DFT results

## tungsten phosphide (P$\bar{6}$m2)
BLYP results
volume: 15.4 Å³ per atom
experiment: WP (Pnma): volume 14.39 Å³/atom (diffraction)